Calculated properties

At the PET-OMAD-S (machine-learned potential) level, BeHgSnSe4 (beryllium mercury tin selenide) in I-4 (remark: without LO-TO splitting) shows a maximum zone-center phonon frequency (no LO-TO splitting) of 490 cm^-1.
According to GFN1-xTB (tight binding), TiMoS2Se2 in P3m1 (-1.5% uniaxial strain along [11-20]) (remark: doubtful: it relaxed to a cell whose proportions differ from the given one's by over 8%) has a strain energy per atom of 1.326 meV/atom and a uniaxial stress (+ tensile, − compressive) of -1.638 GPa.
According to HSE06, Ir2Ga5 in C2/c has an electronic DOS in a window of about ±0.4 eV centered on the Fermi energy of 0.134 states/eV per atom.
At the r2SCAN level, Sr4CrFeO6 in C2/m (+0.8% uniaxial strain along [001]) shows a volume per atom of 15 Å³/atom.
According to PBEsol, B2 MnPd in Pm-3m (-2% biaxial strain in the (111) plane) (remark: not the ground state) has a volume per atom of 14 Å³/atom. In the lab, unstrained MnPd (Pm-3m) shows a volume of 15.63 Å³/atom (diffraction).
According to MS0, Ir5Zn3 in Cmmm has an electronic DOS in a window of about ±0.2 eV centered on the Fermi energy of 0.955 states/eV per atom.
At the SevenNet-0 (machine-learned potential) level, Sr2AlNbO6 (strontium aluminum niobate) in C2/m shows a volume per atom of 12 Å³/atom.
At the TASK level, ordered Cs0.5Rb1.5MnSb2 in Amm2 shows a net magnetization of 0.8 μB per atom.
At the r2SCAN+rVV10 level, Sr2ZnO2Cl2 in C2/m shows a directionally averaged hole effective mass (harmonic mean) of 2.300 mₑ.
According to LDA, HfPdSb (hafnium palladium antimonide) in P-62m (+1% biaxial strain in the (0001) plane) has a volume per atom of 19 Å³/atom.
At the LDA level, SrCrFeP2 in I-4m2 (remark: doubtful: it relaxed to a cell whose proportions differ from the given one's by over 8%) shows a ΔH_f of -0.8 eV atom⁻¹.
At the MACE-MPA-0 (machine-learned potential) level, the Ag-Cu compound Ag5Cu2 in I4/mmm shows a ΔH_f of 0.0 eV atom⁻¹.